Computed values

Task: estimate the a Pourbaix diagram (r2SCAN, with tabulated energies of ions and oxides) result for thortveitite (Sc2Si2O7) (space group C2/m).
Answer: log10 solubility (mol/kg) at pH 13 and 1 V -4.3